## TiRh (Cmcm)
HSEsol results
average volume per atom: 14 A^3/atom
observed: TiRh (P4/mmm): volume = 14.95 Å³/atom (diffraction)

## ScAgGa (Amm2)
PBEsol results
average volume per atom: 18 A^3/atom